Computed values

We ran PBEsol+D3(BJ) on Mg2Si in Fm-3m (+3% biaxial strain in the (110) plane, other dimensions held) and found that its strain energy per atom is 16.59 meV atom⁻¹ and its direction-averaged in-plane stress σip (positive for tension) is 4.076 GPa.

When LaLi5F8 in I-4m2 is calculated with DFT-HSE06, the average volume per atom is 11.1 A^3/atom.

When CsRbS in R-3m is calculated with RS-DDH, the computed band-gap energy is 3.84 eV.

As measured, WS2 (R3m) has a volume of 17.74 Å³/atom (diffraction). When 3R-WS2 in R3m is calculated with PET-OMAD-S+D3(BJ) (machine-learned potential), the average volume per atom is 16.5 A^3/atom.

When Al3VO4Cl4 in Fmm2 (on the lattice of Sc3VO4Cl4) is calculated with BEEF-vdW, the maximum local spin moment is 1.887 μB.

When TiTaSi2 in Pmc21 is calculated with DFT-PBEsol, the bulk modulus is 186 GPa.

We ran SevenNet-0 (machine-learned potential) on Y2OS2 in Ibam and found that its G_Hill is 28.78 GPa, its Hill Young's modulus EH is 77.78 GPa, its maximum zone-centre vibrational frequency of the computational cell is 520.9 cm⁻¹, its Poisson's ratio from the Hill-averaged bulk and shear moduli is 0.351, its polycrystalline longitudinal sound velocity is 5.385 km/s and its vt (polycrystal) is 2.579 km/s.

When LiHfRhSn in F-43m is calculated with RPA@r²SCAN, the heat of formation is -0.78 eV atom⁻¹.

We ran r²SCAN50+SOC on CsCdTlCl6 in P312 and found that its computed band-gap energy is 6.50 eV.

We ran r²SCAN+D3(BJ)-ATM on SrZnCl4 in I41/a and found that its heat of formation is -2.18 eV atom⁻¹.

When Zr3PtSe8 in P-3m1 is calculated with OFR2, the computed Eg (direct) is 0.910 eV.

We ran DFT-r2SCAN on Mg2S3O in P21 and found that its heat of formation is -1.27 eV atom⁻¹.